At the PBE level, the (11-20) surface of hcp Al (P63/mmc) (21.5 Å film) shows a density of electronic states g(E) within roughly 0.2 eV on either side of the Fermi level of 0.457 states/eV per atom.
According to HSE06, a (110) slab of NaCl-type tin(II) selenide (4.2 Å thick) has an E_vac − E_VBM of 5.17 eV. Experimentally, SnSe (orthorhombic (GeS-type, Pnma)) has an ionisation energy of 4.92 eV ((100) face, XPS secondary cut-off).
At the PET-MAD-S 1.6 (machine-learned potential) level, a neutral Bi vacancy in GeBiSbSe4 (R3m) (28-atom cell, from the pure elements) (remark: doubtful: it includes the strain energy of another functional's geometry) shows an energy of formation of 1.43 eV.
According to PBE, NbW intermetallic (Cmme) has a cell parameter a of 3.226 Å, a length of lattice vector b of 4.570 Å, a c-axis length of 9.201 Å, a density of 13.55 g/cm³, an average nearest-neighbor distance ⟨d_NN⟩ of 2.758 Å and a minimum nearest-neighbour distance of 2.719 Å.
At the r2SCAN+D3(BJ) level, Hf3Se5S (P31m) shows a cell parameter a of 6.447 Å, a c-axis length of 6.166 Å, a density of 7.201 g/cm³, an average nearest-neighbor distance ⟨d_NN⟩ of 2.604 Å and an avg. interlayer spacing of 6.166 Å.
At the PBEsol level, a (11-20) slab of AsP (R3m) (16.3 Å thick) shows an average nearest-neighbor distance ⟨d_NN⟩ of 2.352 Å, a distance between the top and bottom atomic planes of the slab of 14.39 Å and a minimum nearest-neighbour distance of 2.288 Å.
According to PBEsol, a (010) slab of sodium silver chloride Na3Ag2Cl5 (Immm) (5.5 Å thick) has a γ_surf of 0.16 J/m^2.
At the PET-OMat-S (machine-learned potential) level, the (010) surface of Hf2W2N5 (C2/m) (8.5 Å film) shows a γ_surf of 1.07 J/m^2.
At the PET-OMat-S (machine-learned potential) level, Ga3Al2NP4 (R3m) shows a ΔH_f of -0.42 eV atom⁻¹.
According to r2SCAN, a (0001) slab of Ir3Pt intermetallic (P63/mmc) (4.5 Å thick) (remark: doubtful: it includes the strain energy of another functional's geometry) has a γ_surf of 1.89 J/m^2.
According to PBEsol, TaNb3N4 (P-6m2) has a bulk modulus B_0 of 348 GPa.
According to PBEsol, a (11-20) slab of NiTeSe (P3m1) (5.6 Å thick) has a γ_surf of 0.77 J/m^2.
At the PBE level, neutral Vac_Na in NaAg2 intermetallic (Fd-3m) (supercell of 24 atoms, under silver-rich conditions) shows an energy of formation of 0.79 eV.
At the SevenNet-l3i5+D3(BJ) (machine-learned potential) level, neutral Al_Ga in monoclinic GaAlO3 (C2/m) (30-atom supercell, referenced to the pure elements) shows an energy of formation of -2.92 eV.
At the PBE0@PBE level, a (100) slab of ordered LiBiSe1.5S0.5 (Imm2) (8.4 Å thick) shows an electron affinity (EA) of 3.66 eV.
According to PBE, neutral H_i in yttrium scandium aluminum nitride YSc2Al2N5 (C2/m) (30-atom simulation cell) has a maximum host-atom displacement of 0.172 Å.